Computed values

## ZrTiCu [No. 123]
r2SCAN-L results
average DOS within approximately ±0.2 eV of the Fermi level: 0.617 states/eV per atom

## PbMg4Se5 [Imm2]
PET-OMat-S+D3(BJ) (machine-learned potential) results
G_Hill: 7.46 GPa
Young's modulus (Voigt–Reuss–Hill average): 21.00 GPa
polycrystalline Poisson's ratio ν (Hill average): 0.407
isotropic aggregate V_P: 3.401 km s⁻¹
speed of sound (shear waves, polycrystal): 1.345 km s⁻¹
Θ_D (elastic): 149.1 K

## chalcostibite copper antimony disulfide, biaxial ε_∥ = -0.8%, (001) plane
DFT-HSE06 results
lowest Γ-point phonon frequency excluding acoustic modes (imaginary reported as negative): 33.62 1/cm

## chromatite (calcium chromate)
PET-OMAD-S (machine-learned potential) results
C44: 32.39 GPa
polycrystalline Poisson's ratio ν (Hill average): 0.316
isotropic aggregate V_P: 6.042 km s⁻¹
speed of sound (shear waves, polycrystal): 3.132 km s⁻¹
Θ_D (elastic): 438.6 K

## rock-salt InP [Fm-3m], +0.5% biaxial strain in the (110) plane
DFT-HSE06 results
lowest Γ-point phonon frequency excluding acoustic modes (imaginary reported as negative): 138.6 1/cm

## Ti2FeIr2PdAl2 [P-4m2]
HSE12s results
average DOS within approximately ±0.2 eV of the Fermi level: 0.344 states/eV per atom
spin polarization P close to the Fermi level: 21.72 %
largest atomic spin magnetic moment: 2.985 μB

## Ti₂Zr₃S₄Se₆ [No. 156]
DFT-HSE06 results
remark: doubtful
calculated lowest direct bandgap: 0.314 eV

## CaPdAs2O6 [R3]
DFT-HSE06 results
remark: doubtful: the cell may not be fully relaxed
calculated lowest direct bandgap: 2.472 eV

## Au₃VS₃Se [No. 160]
vdW-DF3-opt1 results
reciprocal of the direction-averaged inverse hole effective mass: 0.560 m_e

## BaCaW₂O₈ [No. 119]
PET-OMAD-S (machine-learned potential) results
volume per atom: 17.2 Å3/atom

## CdO [P63/mmc]
DFT-HSE06 results
calculated energy band gap: 1.07 eV
expt.: CdO (Fm-3m): band gap = 0.84 eV (100 K, thermoreflectance)

## K₂HfF₄Br₂ [No. 12]
r2SCAN+SOC results
remark: doubtful
electron effective mass: 1.82 m_e